| formula | symmetry | system | method | remark | result | observed |
|---|---|---|---|---|---|---|
| orthorhombic ScNiP(1 0 0) | Pnma, #62 | 9.4 Å thick film | PET-OMat-S (machine-learned potential) | - | surface formation energy 1.89 J/m² | - |
| Ag2Cu3In | Cm | (010) surface, 4.6 Å film | HSE | - | E_vac − E_F 4.21 eV | - |
| monoclinic ordered Ge0.25Si0.75 | Pm, #6 | P substituting for Ge (next to 4 Si), 1/8 substitution | GGA-PBEsol | - | energy of substitution 0.07 eV | - |
| tetragonal NbAu2Zn3(1 0 1) | P4/mmm, #123 | 5.5 Å thick film | HSE | doubtful: it includes the strain energy of another functional's geometry | surface formation energy 1.29 J/m² | - |
| Ga6PAs5 | P31m | S substituting for As (site 2 of 2), 1 in 15 | r²SCAN | doubtful | energy of substitution 0.41 eV | - |
| tetragonal terbium oxychloride (TbOCl) | P4/nmm, #129 | (1 0 0) slab, 3.9 Å thick film | HSE | - | computed electronic band gap 5.56 eV | - |
| wolframite-type magnesium molybdate | P2/c, #13 | - | HSE | - | computed maximum gap around the Fermi energy 4.090 eV; computed HOMO-LUMO gap 4.090 eV | MgMoO4 (C2/m): optical gap 4.97 eV (the energy at which the edge's Urbach tails converge, from 100 to 500 K, by optical absorption, on a single crystal) |
| trigonal HfCo3Al2 | P-3m1, #164 | neutral missing Co atom (next to 4 Al and 4 Hf), 36-atom host supercell, chemical potentials taken from the elemental phases | HSE | doubtful: it includes the strain energy of another functional's geometry | energy of formation 1.49 eV | - |